Simulation summary

According to r2SCAN+rVV10, Al$_{4}$Zn$_{2}$Sr in Cmmm has an atomic volume of 19.0 A^3/atom.

At the r2SCAN+rVV10 level, CuRb$_{2}$Br$_{5}$ in P4/mmm shows an atomic volume of 32.3 A^3/atom.

At the DFT-r2SCAN level, Ag$_{2}$Pd$_{5}$Nb in I4/mmm shows an atomic volume of 15.7 A^3/atom.

At the r2SCAN+rVV10 level, GaSr$_{2}$SbO$_{6}$ in R$\bar{3}$ shows an atomic volume of 12.1 A^3/atom.

According to DFT-PBEsol, TiNb4Mo3 in R-3m has an atomic volume of 16.4 A^3/atom.

According to r2SCAN+U, V$_{2}$Mg$_{2}$BaO$_{8}$ in I4$_{1}$/acd has an atomic volume of 12.5 A^3/atom. Experiment gives it a volume of 12.55 Å³/atom (diffraction).

At the optB86b-vdW level, HfSe$_{3}$ in P2$_{1}$/m shows an atomic volume of 23.4 A^3/atom.

At the DFT-r2SCAN level, Sn$_{4}$Mn$_{4}$La$_{3}$ in Immm shows an atomic volume of 24.8 A^3/atom.

According to DFT-r2SCAN, GaCd$_{3}$O$_{4}$ in I$\bar{4}$2m has an atomic volume of 15.1 A^3/atom.

According to DFT-r2SCAN, VErO$_{4}$ in I4$_{1}$/a has an atomic volume of 11.5 A^3/atom. In experiments on VErO4 (I41/amd), the volume is 13.17 Å³/atom (diffraction).

According to DFT-r2SCAN, La$_{2}$Li$_{2}$Si$_{3}$ in Cmcm has an atomic volume of 21.1 A^3/atom.

At the DFT-r2SCAN level, AlPt$_{2}$Pa in P6$_{3}$/mmc shows an atomic volume of 18.9 A^3/atom.

According to r2SCAN+U, MoCrF$_{6}$ in R$\bar{3}$ has an atomic volume of 12.9 A^3/atom.

According to DFT-r2SCAN, Sc3Te4 in Cmmm has an atomic volume of 28.5 A^3/atom.

According to r2SCAN+rVV10, Sc2BiP in P63/mmc has an atomic volume of 22.4 A^3/atom.

According to DFT-r2SCAN, β-MgPd3 in Pm-3m has an atomic volume of 15.2 A^3/atom.

According to rev-vdW-DF2, InBiS in C2/m has an atomic volume of 29.8 A^3/atom.

According to rev-vdW-DF2, CuBiO$_{2}$ in P2$_{1}$/m has an atomic volume of 16.4 A^3/atom.

At the HSEsol level, SnCdRb$_{2}$S$_{4}$ in I$\bar{4}$2m shows an atomic volume of 26.8 A^3/atom.

At the DFT-HSE06 level, Ta$_{6}$Ba$_{3}$Si$_{4}$O$_{26}$ in P$\bar{6}$2m shows an atomic volume of 14.0 A^3/atom. In the lab, Ta6Ba3Si4O26 (P-62m) shows a volume of 13.98 Å³/atom (diffraction).

At the DFT-HSE06 level, Be$_{2}$MgSe$_{3}$ in Cmc2$_{1}$ shows an atomic volume of 19.8 A^3/atom.

According to DFT-r2SCAN, AlMn$_{3}$Mg$_{2}$ in P6$_{3}$/mmc has an atomic volume of 17.2 A^3/atom.

At the DFT-PBEsol level, Zr4Co2N in Fd-3m shows an atomic volume of 15.5 A^3/atom.

According to r2SCAN+U, columbite-type V$_{2}$NiO$_{6}$ has an atomic volume of 9.8 A^3/atom. In the lab, V2NiO6 (P-1) shows a volume of 10.88 Å³/atom (diffraction).